Simulation summary

We ran HSE06 on CdZn<sub>2</sub>SeTe<sub>2</sub> (P2, monoclinic) (+2.4% [010] uniaxial strain, lateral dimensions fixed) and found that its calculated band gap is 0.88 eV.
When BaSrGe<sub>4</sub>Sb<sub>4</sub> (P2/m, monoclinic) is calculated with r2SCAN, the calculated band gap is 0.00 eV.
When Sc2CoRu2Ir (C2/m) is calculated with r2SCAN, the density of states within about 0.4 eV of the Fermi energy is 0.807 states/eV per atom, the degree of spin polarisation around E<sub>F</sub> is -6.57 %, the maximum phonon frequency at Γ (simulation cell) is 310.9 cm-1 and the maximum spin magnetic moment on a single atom is 1.518 Bohr magnetons.
We ran B1WC on In<sub>3</sub>Al<sub>2</sub>AsSb<sub>4</sub> (R3m, rhombohedral) ((0001)-plane biaxial strain: -1.5%) and found that its calculated minimum direct energy gap is 0.395 eV.
We ran rMS-RPBEl on Cd3Hg2STe4 (Imm2) (remark: doubtful: it includes the strain energy of another functional's geometry) and found that its E<sub>form</sub> is -0.36 eV per atom.
We ran PBEsol+DMFT on LaRu2Si2N (I4/mmm) and found that its calculated band gap is 0.00 eV.
We ran HSE06 on LaPtTe (P-6m2, hexagonal) and found that its incompressibility is 94 GPa.
We ran PBEsol on AgRhS2 (R-3m) and found that its E<sub>form</sub> is -0.39 eV per atom.
When InBr<sub>3</sub> (C2/m, monoclinic) is calculated with rVV10, the volume per atom is 31.6 Å³ per atom. As measured, it has a volume of 30.33 Å³/atom (diffraction).
We ran r2SCAN on CdZnHg2STe3 (Amm2) (-2.4% biaxial strain in the (001) plane) and found that its lowest zone-centre optic mode frequency (negative when imaginary) is 16.51 cm-1.
When MgPb5 (P-62m) is calculated with PBEsol, the density of states within about 0.2 eV of the Fermi energy is 0.540 states/eV per atom.
When W<sub>2</sub>Mo<sub>2</sub>Si<sub>7</sub>Ge (I4mm, tetragonal) is calculated with r²SCAN+rVV10 (remark: doubtful: it includes the strain energy of another functional's geometry), the E<sub>form</sub> is -0.35 eV per atom.
We ran r2SCAN on Cu2ZnHfS4 (I-42m) and found that its volume per atom is 19.7 Å³ per atom.
When ZnSiN<sub>2</sub> (P3m1, trigonal) (under uniaxial strain of +1.5% in the [11-20] direction) is calculated with PBEsol, the lowest zone-centre optic mode frequency (negative when imaginary) is 161.5 cm-1.
We ran BEEF-vdW on Y<sub>2</sub>Cu<sub>2</sub>Sn<sub>2</sub>Se<sub>5</sub>S (P1, triclinic) (remark: doubtful: the cells may differ in a second way, such as a distortion that only some of them made, so their differences needn't come from the stated change) and found that its formation energy referenced to the Ama2 phases of YCuSnS<sub>3</sub> and YCuSnSe<sub>3</sub> is 1.501 meV per atom.
We ran PBEsol on Fe<sub>7</sub>Pd (R-3m, rhombohedral) and found that its shear sound speed (polycrystalline) is 3.045 km s⁻¹ and its elastic Debye temperature θ<sub>D</sub> is 445.4 K.
We ran PBEsol on SnGe9Si2 (P3m1) and found that its VRH shear modulus G is 42.11 GPa, its Hill Young's modulus E<sub>H</sub> is 104.5 GPa, its elastic constant C<sub>11</sub> is 125.8 GPa, its elastic constant C<sub>12</sub> is 42.96 GPa, its elastic constant C<sub>13</sub> is 28.74 GPa and its elastic constant C<sub>33</sub> is 152.3 GPa.
We ran HSE06 on TlCaRhI<sub>6</sub> (P312, trigonal) (remark: without LO-TO splitting) and found that its highest-frequency Γ mode without LO–TO splitting is 203 cm-1.
We ran HSE06@PBE on cubic perovskite CsHgF<sub>3</sub> ((111)-plane biaxial strain: -2.4%) and found that its calculated minimum direct energy gap is 4.990 eV.
We ran PET-OMat-S (machine-learned potential) on MgGa2 (P6/mmm) and found that its elastic constant C<sub>44</sub> is 11.22 GPa and its ν (Hill average) is 0.445.
We ran r2SCAN on K<sub>2</sub>ThCu<sub>2</sub>S<sub>4</sub> (C2/m, monoclinic) ((100)-plane biaxial strain: +0.5%) (remark: without LO-TO splitting) and found that its highest-frequency Γ mode without LO–TO splitting is 310 cm-1.
When Au6LiAg (Cmmm) is calculated with r2SCAN, the ρ<sub>calc</sub> is 15.83 g/cm3, the mean nearest-neighbour distance is 2.845 Å, the unit-cell edge length a is 5.724 Å, the length of lattice vector b is 8.261 Å, the c lattice constant is 5.751 Å and the average distance from Ag to its 12 nearest neighbors is 2.894 Å.
When CuIrS2 (P21/m) is calculated with PET-OMat-S (machine-learned potential), the VRH shear modulus G is 32.03 GPa, the Hill Young's modulus E<sub>H</sub> is 86.51 GPa, the ν (Hill average) is 0.350, the polycrystalline longitudinal sound velocity is 4.424 km s⁻¹, the shear sound speed (polycrystalline) is 2.123 km s⁻¹ and the elastic Debye temperature θ<sub>D</sub> is 267.8 K.
When ZnTiN<sub>2</sub> (I-42d, tetragonal) is calculated with GLLB-SC, the orientationally averaged effective hole mass (harmonic average) is 1.077 m₀.
When Na<sub>2</sub>Pb<sub>2</sub>S<sub>3</sub> (C2/m, monoclinic) (under uniaxial strain of -0.75% in the [001] direction) is calculated with HSE12, the calculated minimum direct energy gap is 2.293 eV.
When V<sub>2</sub>Cr<sub>2</sub>Mo (Amm2, orthorhombic) is calculated with r2SCAN, the calculated band gap is 0.00 eV.
When SiGeCl<sub>4</sub> (Pmn2<sub>1</sub>, orthorhombic) (+3% equibiaxial strain in (100), other strain components zero) is calculated with LDA, the lowest zone-centre optic mode frequency (negative when imaginary) is 14.23 cm-1.
When Nb<sub>2</sub>Pd<sub>3</sub> (Immm, orthorhombic) is calculated with PBEsol, the density of states within about 0.2 eV of the Fermi energy is 0.705 states/eV per atom, the VRH shear modulus G is 82.40 GPa, the Hill Young's modulus E<sub>H</sub> is 219.4 GPa, the ν (Hill average) is 0.331, the polycrystalline longitudinal sound velocity is 5.495 km s⁻¹ and the shear sound speed (polycrystalline) is 2.761 km s⁻¹.
When TiCu<sub>3</sub> (P6<sub>3</sub>/mmc, hexagonal) (cell parameters taken from TiRh<sub>3</sub>) is calculated with r2SCAN, the density of states within about 0.2 eV of the Fermi energy is 0.981 states/eV per atom.
When LiRuBr<sub>4</sub> (I-4, tetragonal) is calculated with AM05, the E<sub>form</sub> is -0.40 eV per atom.
We ran MACE-MPA-0 (machine-learned potential) on Au<sub>2</sub>SbTe (P-6m2, hexagonal) and found that its lowest zone-centre optic mode frequency (negative when imaginary) is 36.44 cm-1.
When Al<sub>4</sub>TeS<sub>3</sub> (Cm, monoclinic) is calculated with rVV10, the orientationally averaged effective hole mass (harmonic average) is 0.497 m₀, the VRH shear modulus G is 15.39 GPa, the Hill Young's modulus E<sub>H</sub> is 39.38 GPa, the maximum phonon frequency at Γ (simulation cell) is 457.2 cm-1, the formation energy referenced to the P-3m1 phases of AlTe and AlS is 43.72 meV per atom and the ν (Hill average) is 0.279.